First-principles data

BiF6HgLi (#143), -0.5% [0001] uniaxial strain
functional: HSE06
calculated energy band gap: 4.73 eV

I4Na2Pb (#65), (001) biaxial strain, ε∥ = +2.4%, ε⊥ = 0
functional: DD-RSH-CAM
calculated energy band gap: 4.58 eV

AgBr8CuGa2 (#5)
functional: PBEsol
average high-frequency dielectric constant: 3.841
static refractive index n(0) averaged over directions: 1.960

N2TeZr2 (#194)
functional: r2SCAN
remark: without LO-TO splitting
highest-frequency Γ mode without LO–TO splitting: 599 cm⁻¹

Zr2AlIn (I4/mmm)
functional: PBEsol
N(E) within ~0.2 eV of EF: 0.697 states/eV per atom
average vF: 4.303 10⁵ m/s
G_Hill: 52.47 GPa
Hill-averaged Young's modulus: 135.5 GPa
elastic constant C11: 145.1 GPa
elastic constant C12: 91.39 GPa

infinite-layer SrCuO2 (P4/mmm)
functional: r2SCAN
lattice parameter along the a axis: 3.907 Å
c-axis length: 3.447 Å
theoretical density: 5.782 g/cc
average nearest-neighbour interatomic distance: 2.116 Å
experimental value: a = 3.926, c = 3.432 Å (powder); SrCuO2 (Cmcm): density = 5.32 g/cm³ (single crystal, X-ray density)

Bi4O7 (#2)
functional: r2SCAN
min. optical phonon freq. at Γ (imag. as negative): 51.51 cm⁻¹
average high-frequency dielectric constant: 6.093
static refractive index n(0) averaged over directions: 2.468

PtTe5 (P2/m)
functional: PET-OMat-S (machine-learned potential)
min. optical phonon freq. at Γ (imag. as negative): 42.15 cm⁻¹

BeCuGaTe3 (#8)
functional: mBEEF
atomic volume: 25.5 Å³ per atom

Ag2Cl6NaSc (#148), +2% [1-100] uniaxial strain, lateral dimensions fixed
functional: HSE06
remark: doubtful: the cell may not be fully relaxed
calculated energy band gap: 4.65 eV

H6LiNa2Rh (#164)
functional: HSE06
formation enthalpy: -0.46 eV/atom

Sb2N2TeSe (P-1)
functional: BEEF-vdW
remark: doubtful: it relaxed to a cell whose proportions differ from the given one's by over 8%
me*: 1.22 mₑ

scheelite CaO4W
functional: r2SCAN
theoretical density: 6.089 g/cc
average nearest-neighbour interatomic distance: 1.906 Å
lattice parameter along the a axis: 5.258 Å
c-axis length: 11.36 Å
mean Ca–neighbor distance (8 nearest neighbors): 2.457 Å
experimental value: density = 6.12 g/cm³ (scheelite, X-ray density), a = 5.243, c = 11.376 Å (scheelite, single crystal, single-crystal X-ray diffraction)

AcCs2LaSSe3 (#6)
functional: PET-MAD-S 1.6 (machine-learned potential)
polycrystalline shear wave velocity: 1.979 km/s
Debye temperature derived from elastic moduli: 197.9 K

TaCrN (P4/nmm), on the lattice of ZrCrN
functional: HISS
remark: without LO-TO splitting
highest-frequency Γ mode without LO–TO splitting: 575 cm⁻¹

ordered Cs0.5K0.25Rb0.25AuSe (#44)
functional: PBEsol
atomic volume: 33.2 Å³ per atom

La2InSi2 (Immm)
functional: MS0
remark: doubtful: it includes the strain energy of another functional's geometry
formation enthalpy: -0.58 eV/atom

InS2Sc (#194)
functional: PBEsol
atomic volume: 21.4 Å³ per atom

N3Sb2Ta (#123)
functional: PBEsol
bulk modulus B0: 142 GPa

AuGa (#62)
functional: MACE-MPA-0 (machine-learned potential)
remark: without LO-TO splitting
highest-frequency Γ mode without LO–TO splitting: 161 cm⁻¹

SeS2 (C2), +1% uniaxial strain along [010]
functional: MACE-MPA-0+D3(BJ) (machine-learned potential)
remark: doubtful: it relaxed to a cell whose proportions differ from the given one's by over 8%
strain energy per atom: 0.059 meV atom⁻¹
uniaxial stress (tension positive): 0.067 GPa

Pt3Se4S4 (R3)
functional: MACE-MPA-0 (machine-learned potential)
remark: doubtful: the cell is unstable against strain in DFT
bulk modulus B0: 64 GPa

Cl2CuK (#166), (0001)-plane biaxial strain: +1%
functional: WC
atomic volume: 35.4 Å³ per atom

O8Sn2TiV (#71)
functional: MS-B86bl
remark: doubtful: it includes the strain energy of another functional's geometry
formation enthalpy: -2.05 eV/atom